DFT results

trigonal Te, uniaxial strain ∥ [11̄00]: -3% by PET-OMat-S+D3(BJ) (machine-learned potential) -> strain energy E_s 0.572 meV/atom, axial stress under uniaxial loading (tensile positive) -0.165 GPa
WMoSe4 [P21/m] by PBE+D3(BJ) -> volume 20.3 A^3/atom
AlInP₂ [P4̄m2, no. 115] by MACE-MPA-0 (machine-learned potential) -> incompressibility 87 GPa
Hf₃S₄Se₂ [P3̄m1, no. 164], -1% (0001) biaxial strain by rev-vdW-DF2 -> softest optical mode frequency at q = 0 (negative if unstable) 20.32 cm-1
In₃CoLu₂ [P6₃/mmc, no. 194], spin-restricted by DFT (LDA) -> mean density of states in a window of roughly ±0.4 eV centred on E_F 0.704 states/eV per atom
Zn₃Si₂GeN₆ [P31m, no. 157], uniaxial ε_[112̄0] = +1.6%, ε_⊥ = 0 by DFT-PBE -> ⟨d_NN⟩ 1.817 Å, shortest Ge–neighbor distance in the first coordination shell 1.788 Å, maximum first-shell bond length around germanium 1.788 Å
Nb5MoN6 [Amm2], -1% uniaxial strain along [010] by PET-OMAD-S (machine-learned potential) -> volume 10.3 A^3/atom
Li2Be2CSe [P4mm] by PET-OMAD-S (machine-learned potential) (remark: doubtful: it includes the strain energy of another functional's geometry) -> ΔH_f -0.32 eV per atom
wurtzite AlSb [P63mc], -1% biaxial strain in the (10-10) plane by DFT-PBE -> calculated smallest direct gap 0.848 eV; vs expt.: unstrained AlSb (zincblende, F-43m): smallest direct gap 2.2 eV (300 K)
GaAlN2 [P3m1], -1.6% biaxial strain in the (10-10) plane by DFT-PBE -> strain energy E_s 6.956 meV/atom, average in-plane normal stress (+ tensile, − compressive) -6.296 GPa
cubic WNiSr₂O₆ [Fm3̄m, no. 225] by DFT-PBEsol -> volume 12.0 A^3/atom; vs expt.: WNiSr2O6 (I4/m): volume 12.22 Å³/atom (diffraction)
GeSi2 [P-3m1], -1.2% biaxial strain in the (0001) plane by Tersoff (force field) -> strain energy E_s 3.916 meV/atom, average in-plane normal stress (+ tensile, − compressive) -2.541 GPa
PtTe₂ [P3̄m1, no. 164] by PBE+D3(BJ) -> out-of-plane (c-axis) ρλ product 16.49 10⁻¹⁶ Ω m²
Sn₂Ag₃Ni₃ [P4mm, no. 99], [110], [001] shear strain component = +3% by MACE-MPA-0 (machine-learned potential) -> strain energy E_s 1.346 meV/atom, shear stress 0.881 GPa
rocksalt ZnTe [Fm3̄m, no. 225] by PET-OMat-S (machine-learned potential) -> volume 24.2 A^3/atom; vs expt.: ZnTe (F-43m): volume 28.22 Å³/atom (diffraction)
MoNi₂ [P6₃/mmc, no. 194] by PET-OMat-S (machine-learned potential) (remark: without LO-TO splitting) -> highest optical phonon frequency at Γ 417 cm-1
MoMnN₂ [P6̄m2, no. 187], external pressure of 12 GPa by SevenNet-l3i5 (machine-learned potential) -> volume 9.2 A^3/atom
FeAlO3 [R32], at 4 GPa by rigid-ion Morse (force field) -> volume 8.7 A^3/atom; vs expt.: FeAlO3 (Pna21) at ambient pressure: volume 9.82 Å³/atom (30 K, diffraction)
Zn₃MgO₄ [I4̄2m, no. 121], -0.75% (100) biaxial strain by PET-OMat-S (machine-learned potential) -> volume 12.3 A^3/atom
VZrSiGe [Pmm2, no. 25], lattice fixed to that of ZrTiSiGe by DFT-PBEsol -> mean density of states in a window of roughly ±0.2 eV centred on E_F 0.617 states/eV per atom
MoRuCN [P6₃mc, no. 186] by WC -> mean density of states in a window of roughly ±0.2 eV centred on E_F 0.762 states/eV per atom
perovskite KZnF3 [Pm-3m], -0.75% uniaxial strain along [001] by DFT (r2SCAN) -> strain energy E_s 0.341 meV/atom, axial stress under uniaxial loading (tensile positive) -0.967 GPa
WMoS₂Te₂ [P6̄m2, no. 187], +1.5% (0001) biaxial strain by PBE+D3(BJ) -> unit-cell parameter a 3.357 Å, c 12.90 Å, mass per unit volume 7.898 g cm⁻³, ⟨d_NN⟩ 2.576 Å, shortest Te–neighbor distance in the first coordination shell 2.695 Å, maximum first-shell bond length around tellurium 2.695 Å
Mn3Co3AsP2 [P-62m] by PET-OMat-S (machine-learned potential) (remark: without LO-TO splitting) -> highest optical phonon frequency at Γ 401 cm-1